Computed values

When Cr2FeP3 [Pnma] is calculated with DFT (r2SCAN), the maximum local moment m_max is 1.92 Bohr magnetons, the volume magnetization μ0M is 0.00 T, the spin polarization ratio at the Fermi energy (absolute value) is 0.00 % and the FM stabilisation energy against the most favourable competing order is -52 meV per magnetic atom.
We ran DFT (r2SCAN) on NaLa2Os3O11 [No. 201] and found that its maximum local moment m_max is 1.12 Bohr magnetons, its volume magnetization μ0M is 0.00 T and its FM stabilisation energy against the most favourable competing order is -213 meV per magnetic atom.
We ran r2SCAN+U on Zn3FeO4 [No. 6] and found that its maximum local moment m_max is 3.31 Bohr magnetons, its volume magnetization μ0M is 0.00 T and its FM stabilisation energy against the most favourable competing order is -46 meV per magnetic atom.
When Hf2V5Ni3 [No. 51] is calculated with DFT (r2SCAN), the maximum local moment m_max is 1.07 Bohr magnetons, the volume magnetization μ0M is 0.00 T and the spin polarization ratio at the Fermi energy (absolute value) is 0.00 %.
We ran DFT (r2SCAN) on NiPd [No. 123] and found that its maximum local moment m_max is 0.92 Bohr magnetons, its volume magnetization μ0M is 0.46 T, its spin polarization ratio at the Fermi energy (absolute value) is 69 % and its FM stabilisation energy against the most favourable competing order is 5 meV per magnetic atom.
We ran r2SCAN+U on AcTiO3 [No. 62] and found that its maximum local moment m_max is 0.66 Bohr magnetons, its volume magnetization μ0M is 0.00 T and its FM stabilisation energy against the most favourable competing order is -4 meV per magnetic atom.
We ran DFT (r2SCAN) on Fe2Co3 [R-3m] and found that its maximum local moment m_max is 2.98 Bohr magnetons, its volume magnetization μ0M is 2.34 T, its spin polarization ratio at the Fermi energy (absolute value) is 48 % and its FM stabilisation energy against the most favourable competing order is 194.4 meV per magnetic atom.
When NaVSO3F4 [P21/m] is calculated with r2SCAN+U (remark: the magnetic order is undecided), the maximum local moment m_max is 1.50 Bohr magnetons, the volume magnetization μ0M is 0.15 T and the FM stabilisation energy against the most favourable competing order is 0.0 meV per magnetic atom.
We ran DFT (r2SCAN) on Dy2ScGe2 [No. 127] (remark: 4f moments left out) and found that its maximum local moment m_max is 0.15 Bohr magnetons, its volume magnetization μ0M is 0.05 T, its spin polarization ratio at the Fermi energy (absolute value) is 4 % and its FM stabilisation energy against the most favourable competing order is 5 meV per magnetic atom.
We ran r2SCAN+U on Fe23O32 [C2/m] and found that its maximum local moment m_max is 3.92 Bohr magnetons, its volume magnetization μ0M is 0.59 T and its FM stabilisation energy against the most favourable competing order is -220 meV per magnetic atom.
When Fe5Be2Si [I4/mcm] is calculated with DFT (r2SCAN), the maximum local moment m_max is 2.57 Bohr magnetons, the volume magnetization μ0M is 1.63 T, the spin polarization ratio at the Fermi energy (absolute value) is 8 % and the FM stabilisation energy against the most favourable competing order is 118.4 meV per magnetic atom.
We ran r2SCAN+U on NaVO2 [R-3m] (remark: the magnetic order is undecided) and found that its maximum local moment m_max is 1.52 Bohr magnetons and its volume magnetization μ0M is 0.00 T. Experimentally, NaVO2 (C2/m) has an ordered moment of 0.98 μB (powder, for V).